Computed values

With MACE-MPA-0 (machine-learned potential), we obtain for Ag4BN2Cl (P4/mmm, No. 123) (remark: without LO-TO splitting) an ω_max(Γ) of 1508 cm-1. Calculations on aluminium nitride (P63/mmc, No. 194) with rev-vdW-DF2 (remark: without LO-TO splitting) yield an ω_max(Γ) of 864 cm-1. Experiment gives AlN (F-43m) a highest zone-centre phonon of 646 cm⁻¹ (film, infrared spectroscopic ellipsometry).